Computed values

We ran PBEsol+D3 on SeS (P1) (P1 order with 33% unlike pairs) and found that its average volume per atom is 22.2 Å³ per atom. When Hf₂TiNiSi₄ (Pm) is calculated with GGA-PBE, the average volume per atom is 15.4 Å³ per atom. We ran r²SCAN on In₄P₃Sb (R3m) and found that its average volume per atom is 28.0 Å³ per atom. When Mg₃Zn₅SSe₇ (Pm) (-3% biaxial strain parallel to (010)) is calculated with GGA-PBE, the average volume per atom is 23.5 Å³ per atom. We ran RPBE on ScZnGaC₂ (P4̄m2) and found that its average volume per atom is 14.7 Å³ per atom. We ran PET-OMat-S (machine-learned potential) on layered perovskite La₂Ag₂Ti₃O₁₀ (at 2.5 gigapascals) and found that its average volume per atom is 12.6 Å³ per atom. Measurements on La2Ag2Ti3O10 (I4/mmm) at ambient pressure find a volume of 12.43 Å³/atom (diffraction). When rock-salt indium(III) nitride (Fm3̄m) is calculated with rev-vdW-DF2, the average volume per atom is 13.1 Å³ per atom. In the lab, InN (P63mc) shows a volume of 15.39 Å³/atom (diffraction). We ran GGA-PBEsol on monoclinic dicopper tin trisulfide (-3.6% uniaxial deformation along [010]) and found that its average volume per atom is 19.3 Å³ per atom. As measured, unstrained Cu2SnS3 (Cc) has a volume of 20.06 Å³/atom (293 K, diffraction). When In2Ga3P5 (R3m) is calculated with GGA-PBEsol, the average volume per atom is 22.2 Å³ per atom. When NaTlIn2C2 (P-6m2) is calculated with r²SCAN, the average volume per atom is 20.3 Å³ per atom. When Ta3Nb3C2N4 (Pm) is calculated with PET-OMat-S (machine-learned potential), the average volume per atom is 11.9 Å³ per atom. When YInGaN3 (C2/m) (at 12 GPa) is calculated with MACE-MPA-0 (machine-learned potential), the average volume per atom is 11.9 Å³ per atom. When Ni₂PtPd (Pmmm) is calculated with SevenNet-0 (machine-learned potential), the average volume per atom is 13.3 Å³ per atom. When Si₅C₄Ge (R3m) (at 4 gigapascals) is calculated with GGA-PBEsol (remark: doubtful: the cell's symmetry or starting geometry may have kept it from a lower structure), the average volume per atom is 12.0 Å³ per atom. We ran GGA-PBEsol on YZnPO (R3̄m) and found that its average volume per atom is 16.0 Å³ per atom. We ran r²SCAN on LaOs4Sb12 (Im-3) (at 2 GPa) and found that its average volume per atom is 23.8 Å³ per atom.